formula, space group, case, theory, theoretical smallest direct gap [eV], lab value
MgSb₂O₆, P4̄2₁m, keeping the MgBi₂O₆ lattice, HSE06, 1.204, "unstrained MgSb2O6 (P42/mnm): optical gap = 4.05 eV (the middle of three measurements from 3.86 to 4.3 eV, at an unstated temperature)"